{"formula": "C1 N5 Nb5 Ta1", "sg": "P3m1", "xc": "GGA-PBE", "DOS near EF (about ±0.4 eV) [states/eV per atom]": 0.439}
{"formula": "Ge3Si2C", "sg": "Cm", "xc": "AM05", "remark": "doubtful: the cell's symmetry or starting geometry may have kept it from a lower structure", "DOS near EF (about ±0.4 eV) [states/eV per atom]": 0.103}
{"formula": "VMoO5", "sg": "P4/n", "case": "+2.4% shear strain between [001] and [110]", "xc": "DFT-LDA", "DOS near EF (about ±0.4 eV) [states/eV per atom]": 0.234, "spin polarization ratio near the Fermi energy [%]": 24.83, "largest single-site spin moment (m_max) [μ_B]": 0.602, "measured": "unstrained VMoO5 (P4/n): ordered moment 0.41 μB (for V, 2 K, neutron powder diffraction)"}
{"formula": "Cr2MoO9", "sg": "Cmmm", "xc": "GGA-PBEsol", "DOS near EF (about ±0.4 eV) [states/eV per atom]": 0.321}
{"formula": "Mo4AlC3", "sg": "P63/mmc", "case": "+3% uniaxial strain along [11-20]", "xc": "DFT-LDA", "DOS near EF (about ±0.4 eV) [states/eV per atom]": 0.631}
{"formula": "ordered VSe₀.₂₅Te₁.₇₅", "sg": "P3m1", "xc": "DFT-LDA", "DOS near EF (about ±0.4 eV) [states/eV per atom]": 0.772, "spin polarization ratio near the Fermi energy [%]": -10.27, "largest single-site spin moment (m_max) [μ_B]": 0.556}
{"formula": "Co1 Cu1 Pt1", "sg": "P3m1", "case": "fixed CoAgCu cell", "xc": "r²SCAN", "DOS near EF (about ±0.4 eV) [states/eV per atom]": 0.713, "largest single-site spin moment (m_max) [μ_B]": 2.121}
{"formula": "Nb2 O8 Ta1 Ti1", "sg": "Pmmm", "xc": "AM05", "DOS near EF (about ±0.4 eV) [states/eV per atom]": 0.488}
{"formula": "Fe2 Mn1 Pd9", "sg": "P4/mmm", "case": "fixed MnFe₂Ni₉ cell", "xc": "AM05", "DOS near EF (about ±0.4 eV) [states/eV per atom]": 0.913, "spin polarization ratio near the Fermi energy [%]": -17.78, "largest single-site spin moment (m_max) [μ_B]": 3.340}
{"formula": "Mo5B2Si", "sg": "I4/mcm", "xc": "LAK", "DOS near EF (about ±0.4 eV) [states/eV per atom]": 0.572}
{"formula": "Fe3 Mo3 Si6 Zr1", "sg": "Cmm2", "case": "P = 20 GPa", "xc": "GGA-PBE", "remark": "not the ground state", "DOS near EF (about ±0.4 eV) [states/eV per atom]": 0.674, "spin polarization ratio near the Fermi energy [%]": -4.90, "largest single-site spin moment (m_max) [μ_B]": 1.671}
{"formula": "Mo1 N7 W6", "sg": "P6̄m2", "xc": "r²SCAN", "DOS near EF (about ±0.4 eV) [states/eV per atom]": 0.507}
{"formula": "Fe2PtNi9", "sg": "P4/mmm", "xc": "revTPSS", "DOS near EF (about ±0.4 eV) [states/eV per atom]": 0.974, "spin polarization ratio near the Fermi energy [%]": -53.41, "largest single-site spin moment (m_max) [μ_B]": 2.867}
{"formula": "Si7C6Ge", "sg": "Imm2", "case": "+1.6% uniaxial strain along [001]", "xc": "PBE+D3(BJ)", "DOS near EF (about ±0.4 eV) [states/eV per atom]": 0.076}
{"formula": "Bi2 O9 Pb4", "sg": "P3̄m1", "xc": "GGA-PBE", "DOS near EF (about ±0.4 eV) [states/eV per atom]": 0.129}
{"formula": "Mo6PbS8", "sg": "R-3", "case": "+3% biaxial strain in the (0001) plane, other dimensions held", "xc": "GFN1-xTB (tight binding)", "DOS near EF (about ±0.4 eV) [states/eV per atom]": 0.643, "strain energy [meV atom⁻¹]": 17.49, "mean in-plane stress (negative in compression) [GPa]": 4.286}
{"formula": "Mo1 Re1 S3 Se1", "sg": "P3m1", "case": "ε_biax = +1.2% in the (0001) plane", "xc": "PBE+D3(BJ)", "DOS near EF (about ±0.4 eV) [states/eV per atom]": 0.475, "spin polarization ratio near the Fermi energy [%]": 10.33, "largest single-site spin moment (m_max) [μ_B]": 0.450, "strain energy [meV atom⁻¹]": 2.322, "mean in-plane stress (negative in compression) [GPa]": 1.843}
{"formula": "beta-Ag₂Te", "sg": "P2₁/c", "xc": "DFT-LDA", "DOS near EF (about ±0.4 eV) [states/eV per atom]": 0.151}
{"formula": "Mo2 Re1 Se8 W1", "sg": "Pmm2", "case": "fixed WMo₂ReS₈ cell", "xc": "DFT-LDA", "DOS near EF (about ±0.4 eV) [states/eV per atom]": 0.225}
{"formula": "VB2", "sg": "P63/mmc", "case": "at 8 GPa", "xc": "GGA-PBE", "DOS near EF (about ±0.4 eV) [states/eV per atom]": 0.219}
{"formula": "Cr5 Fe1 Se3 Te3", "sg": "P3m1", "case": "ε_biax = -1.5% in the (0001) plane", "xc": "GGA-PBEsol", "DOS near EF (about ±0.4 eV) [states/eV per atom]": 0.748, "spin polarization ratio near the Fermi energy [%]": 18.45, "largest single-site spin moment (m_max) [μ_B]": 3.147, "strain energy [meV atom⁻¹]": 3.137, "mean in-plane stress (negative in compression) [GPa]": -1.724}
{"formula": "C2 Hf3 Mo3 N4", "sg": "P3̄m1", "case": "P = 20 GPa", "xc": "vdW-DF-C09", "DOS near EF (about ±0.4 eV) [states/eV per atom]": 0.421}
{"formula": "Ge1 N8 Pb3 Si2", "sg": "Pm", "case": "fixed Sn₃GeSi₂N₈ cell", "xc": "GGA-PBEsol", "DOS near EF (about ±0.4 eV) [states/eV per atom]": 0.031}
{"formula": "Nb1 O8 Ti3", "sg": "C2/m", "case": "ε_biax = +1.2% in the (001) plane", "xc": "GFN1-xTB (tight binding)", "DOS near EF (about ±0.4 eV) [states/eV per atom]": 0.404, "strain energy [meV atom⁻¹]": 2.162, "mean in-plane stress (negative in compression) [GPa]": 2.902}